Ga2AlB2P5 (Cm) / r2SCANh+SOC / calculated direct gap Eg,dir: 1.291 eV
fcc calcium, +3% strain along the [111] axis, no transverse cell relaxation / WC / density of electronic states g(E) within roughly 0.2 eV on either side of the Fermi level: 1.282 states/eV per atom / mean Fermi velocity ⟨vF⟩: 3.927 10⁵ m/s / directionally averaged bare plasma frequency: 4.367 eV / ab-plane unscreened plasma frequency: 4.380 eV / c-axis Drude plasma frequency: 4.341 eV / directionally averaged resistivity–mean free path product: 12.12 10⁻¹⁶ Ω m²
orthorhombic WMoIrNi (Pmmm, no. 47) / DFT-LDA / cell volume per atom: 13.6 Å^3/atom
CuInSiS4 (I-4) / r2SCAN meta-GGA (remark: doubtful: two programs disagree under PBEsol) / harmonic mean of the directional hole effective masses: 1.254 m0
tetragonal Mg2CuInSe4 (I-42m, no. 121), keeping the Mg2CuGaSe4 lattice / DFT (PBEsol) / calculated Eg: 0.83 eV
Ba2ScSbO6 (Fm-3m) / HISS+SOC / cell volume per atom: 13.6 Å^3/atom
triclinic Mg2Be4SeS5 (P1, no. 1) / r2SCAN meta-GGA / effective mass of electrons: 0.40 m0
orthorhombic SrCaIr2Fe2Ge4 (C222, no. 21) / r2SCAN meta-GGA (remark: without LO-TO splitting) / highest-frequency Γ mode without LO–TO splitting: 249 cm⁻¹
tetragonal La2W4PbSiGe2C2 (I4mm, no. 107) / HSE06 hybrid DFT / B0: 170 GPa
cubic Ti2TaCd (Fm-3m, no. 225) / LAK / cell volume per atom: 18.6 Å^3/atom
tetragonal Cs2CdO2 (I4/mmm, no. 139) / MACE-MPA-0 (machine-learned potential) / E_form: -1.16 eV/atom
trigonal CdSnTeO6 (P312, no. 149) / HSE06 hybrid DFT / cell volume per atom: 13.0 Å^3/atom
tetragonal lead titanate, -2.4% strain applied along the [100] axis / r2SCAN meta-GGA / strain energy: 2.315 meV per atom / tension-positive uniaxial stress: -2.719 GPa
rhombohedral CdZn3SeTe3 (R3m, no. 160), at p = 8 GPa / HSE06 hybrid DFT / calculated direct gap Eg,dir: 2.236 eV
monoclinic PbSi3Ge4 (Pm, no. 6) / GFN1-xTB (tight binding) / density of electronic states g(E) within roughly 0.2 eV on either side of the Fermi level: 0.112 states/eV per atom / GH: 28.24 GPa / aggregate Young's modulus Y (VRH): 74.30 GPa / Poisson's ratio (Voigt–Reuss–Hill average): 0.316 / longitudinal sound speed in the polycrystalline material: 4.675 km s⁻¹ / transverse acoustic velocity vT in polycrystalline form: 2.427 km s⁻¹
cubic ErPdBi (F-43m, no. 216) / HSE06 hybrid DFT / density of electronic states g(E) within roughly 0.2 eV on either side of the Fermi level: 0.020 states/eV per atom / highest spin magnetic moment among all atomic sites: 3.022 μB
CuSiO3 (Pmma), -3% uniaxial strain along [010] / HSE06+D3(BJ) (remark: not the ground state) / highest spin magnetic moment among all atomic sites: 0.773 μB / strain energy: 12.19 meV per atom / tension-positive uniaxial stress: -11.68 GPa
cubic Pb2AlNbO6 (Fm-3m, no. 225), keeping the Ba2AlNbO6 lattice / N12-SX / calculated Eg: 3.92 eV
CdBe6S7 (R3m) / SevenNet-0 (machine-learned potential) / GH: 37.40 GPa / aggregate Young's modulus Y (VRH): 97.93 GPa / elastic tensor component C11: 136.6 GPa / elastic tensor component C12: 51.90 GPa / elastic tensor component C13: 56.08 GPa / elastic tensor component C33: 173.7 GPa
BaPdPO6 (P312) / SevenNet-0 (machine-learned potential) / min. optical phonon freq. at Γ (imag. as negative): 94.05 cm⁻¹
tetragonal SrAlLaIn (P4mm, no. 99) / DFT (PBEsol) / elastic tensor component C33: 53.57 GPa / elastic tensor component C44: 37.85 GPa / directionally averaged bare plasma frequency: 3.533 eV / ab-plane unscreened plasma frequency: 3.287 eV / c-axis Drude plasma frequency: 3.979 eV / directionally averaged resistivity–mean free path product: 19.24 10⁻¹⁶ Ω m²
hexagonal vanadium monoselenide (P63/mmc, no. 194), -1% strain applied along the [0001] axis / MACE-MPA-0 (machine-learned potential) (remark: not the ground state) / cell volume per atom: 17.9 Å^3/atom; vs measured: unstrained VSe (P63/mmc): volume = 16.59 Å³/atom (diffraction)
cubic BaSrCaFeSe6 (F-43m, no. 216) / DFT (PBEsol) (remark: without LO-TO splitting) / highest-frequency Γ mode without LO–TO splitting: 276 cm⁻¹
tetragonal Cu3Te2 (P4mm, no. 99) / r2SCAN meta-GGA / calculated Eg: 0.00 eV
monoclinic ordered MoS1.75Se0.25 (Cm, no. 8) / r2SCAN+D3(BJ) / harmonic mean of the directional hole effective masses: 0.759 m0
tetragonal BaLa2Cd (P4mm, no. 99) / DFT (PBEsol) / cell volume per atom: 35.4 Å^3/atom
rhombohedral In2Al5As4Bi3 (R3m, no. 160), +1.6% strain along the [1-100] axis, no transverse cell relaxation / DFT (PBEsol) / min. optical phonon freq. at Γ (imag. as negative): 17.45 cm⁻¹
orthorhombic NbIr (Cmmm, no. 65) / DFT (PBEsol) / density of electronic states g(E) within roughly 0.2 eV on either side of the Fermi level: 0.784 states/eV per atom / mean Fermi velocity ⟨vF⟩: 4.412 10⁵ m/s
In3Al3N2As4 (P3m1) / DFT (PBEsol) / min. optical phonon freq. at Γ (imag. as negative): 30.27 cm⁻¹
tetragonal HfZr2Cu (P4/mmm, no. 123), (001) plane strained biaxially by -0.8% / rMS-RPBEl / density of electronic states g(E) within roughly 0.2 eV on either side of the Fermi level: 0.759 states/eV per atom / mean Fermi velocity ⟨vF⟩: 2.840 10⁵ m/s / strain energy: 1.478 meV per atom / average in-plane stress (tensile positive): -1.268 GPa
orthorhombic Tl4O4ClFI2 (Fmm2, no. 42) / vdW-DF2 / E_form: -0.84 eV/atom
CrPd2 (Fmmm) / DFT (PBEsol) / net spin moment: 0.00 μB/atom